Computed values

CuBS2 [I-42d], +3% biaxial strain in the (110) plane by WC → computed Eg 1.94 eV [expt.: CuBS2 (I-42d): optical gap 3.61 eV (at an unstated temperature, by diffuse reflectance, on a powder)]